First-principles data

We ran DFT-PBEsol on AlAu$_{4}$ (space group R$\bar{3}$m) (remark: doubtful) and found that its density of states within about 0.2 eV of the Fermi level is 0.316 states/eV per atom.
When HfO2 (space group Pca21) is calculated with HSEsol, the computed smallest direct gap is 6.190 eV. When HfO2 (monoclinic, P21/c) is measured, the smallest direct gap is 5.61 eV (powder, 300 K, diffuse reflectance).
We ran DFT-PBE on a (111)-oriented slab of Co (t ≈ 8 Å, outermost Co atoms replaced with Ni) and found that its density of states within about 0.2 eV of the Fermi level is 1.385 states/eV per atom, its spin polarisation near the Fermi level is -76.36 % and its largest spin moment on one atom is 1.726 μB.
We ran optB88-vdW on a (11$\bar{2}$0) slab of InScN$_{2}$ (space group P3m1) (slab thickness = 7.1 Å) and found that its ionization potential is 4.89 eV.
We ran DFT-PBE on a (1 0 0) slab of NbTa$_{5}$ (space group P2/m) (slab thickness = 11.3 Å) (remark: doubtful: it includes the strain energy of another functional's geometry) and found that its surface energy is 2.89 J/m².
We ran RPBE on NbTaLi$_{2}$O$_{6}$ (space group R3) (remark: doubtful: it includes the strain energy of another functional's geometry) and found that its formation energy is -2.52 eV per atom.
When the (11-20) surface of MgPbSSe (space group R3m) (6.1 Å film) is calculated with PBE0@PBE, the ionization potential is 5.37 eV.
When Ti$_{3}$ScN$_{4}$ (space group Pm$\bar{3}$m) is calculated with SevenNet-0 (machine-learned potential), the highest zone-centre vibration of the computed cell is 496.9 cm⁻¹ and the energy of mixing from ScN and TiN in the Fm-3m structure is 14.82 meV/atom.
We ran DFT-PBEsol on ZnCuO$_{2}$ (space group Pmma) and found that its lattice constant a is 5.485 Å, its lattice constant b is 5.498 Å, its lattice constant c is 3.378 Å, its density is 5.247 g/cm³, its mean distance to the nearest neighbour is 1.948 Å and its shortest distance between two atoms is 1.937 Å.
We ran DFT-PBEsol on Nb$_{Hf}$ in Hf$_{2}$CO (space group R$\bar{3}$m) (1 of 14 replaced) and found that its substitution energy is 1.10 eV.
When MgCdO2 (space group P-4m2) is calculated with PBE+D3(BJ), the volume is 14.1 Å³ per atom.
When B6N3As2P (space group P31m) is calculated with DFT-PBE, the bulk modulus is 191 GPa.
We ran DFT-PBE on Pd$_{2}$Se$_{2}$TeS (space group P2$_{1}$) (remark: doubtful: it includes the strain energy of another functional's geometry) and found that its energy of mixing from PdSeS and PdSeTe in the Pca21 structure is 11.59 meV/atom.
When C14 Al$_{2}$Hf is calculated with MS2, the density of states within about 0.4 eV of the Fermi level is 0.344 states/eV per atom.
We ran PET-OMat-S (machine-learned potential) on Ag2CuSn (space group Pmmn) (remark: without LO-TO splitting) and found that its highest zone-center phonon frequency is 155 cm⁻¹.
We ran DFT-PBE on a (0 0 1) slab of tetragonal WBaO$_{4}$ (slab thickness = 6.5 Å) and found that its surface energy is 0.33 J/m².
We ran rev-vdW-DF2 on a nanosheet of rhombohedral graphite (C) (1-layer) and found that its cleavage energy is 0.36 J/m².
We ran DFT-PBEsol on Pb substituting for In (site 1 of 2) in In2GaAlSb4 (space group P3m1) (under -2.4% of biaxial strain in the (0001) plane (on the ordered crystal's own axes), 1 in 8) and found that its substitution energy is 0.97 eV.
We ran DFT-PBEsol on ThNa$_{2}$F$_{6}$ (space group P$\bar{6}$2m) and found that its formation energy is -3.55 eV per atom.
We ran DFT-PBE on the (10-10) surface of Ti3CN2 (space group P-3m1) (10.4 Å film) and found that its density of states within about 0.2 eV of the Fermi level is 0.394 states/eV per atom.
We ran LDA (VWN) on NbTaTe$_{8}$ (space group P422) (remark: doubtful: it includes the strain energy of another functional's geometry) and found that its energy of mixing from NbTe4 and TaTe4 in the P4/mcc structure is -0.723 meV/atom.
We ran DFT-PBE on a (11$\bar{2}$0) slab of AuScGe (space group P6$_{3}$mc) (slab thickness = 4.4 Å) and found that its mean distance to the nearest neighbour is 2.709 Å, its distance between the film's outermost nuclei is 2.553 Å and its shortest distance between two atoms is 2.659 Å.
When Si3As3N (space group P63/m) is calculated with DFT-PBEsol (remark: doubtful: the gap is so narrow that the bands may be inverted), the hole mass (harmonic mean over directions) is 0.287 m_e.
When monoclinic Mo4SOSe3Te3 (space group Pm) is calculated with DFT (LDA) (remark: doubtful: it includes the strain energy of another functional's geometry), the formation energy is -0.60 eV per atom.
When a (1 1 0) slab of zinc-blende BiGa (slab thickness = 17.9 Å) is calculated with DFT-PBEsol, the work function is 4.14 eV.
When the (111) surface of LuGa3 (space group Pm-3m) (7.2 Å film) is calculated with DFT-PBEsol, the work function is 4.18 eV.
We ran DFT-r2SCAN on a (1 0 0) slab of PtZrSi$_{2}$ (space group Pmn2$_{1}$) (slab thickness = 4.1 Å) and found that its density of states within about 0.2 eV of the Fermi level is 0.415 states/eV per atom.
We ran DFT-PBE on a (10$\bar{1}$0) slab of Ti$_{2}$HfN$_{3}$ (space group P$\bar{3}$m1) (slab thickness = 5.4 Å) and found that its surface energy is 2.58 J/m².
When a neutral Y vacancy in Y2GeSiO7 (space group Cm) (33-atom cell) is calculated with DFT-PBE, the net spin moment of the cell is 2.999 μB and the largest spin moment on one atom is 0.459 μB.
When a nanosheet of matlockite-type BiOBr (3 monolayers) is calculated with r2SCAN+D3(BJ), the electron affinity is 4.80 eV.
We ran DFT-r2SCAN on the (11-20) surface of MgCdZn2S4 (space group P3m1) (3.9 Å film) (remark: doubtful: it includes the strain energy of another functional's geometry) and found that its surface energy is 0.43 J/m².
We ran EAM (force field) on Mo$_{2}$WTa$_{3}$ (space group Amm2) and found that its transverse speed of sound in a polycrystal is 2.503 km/s and its elastic Debye temperature is 326.4 K.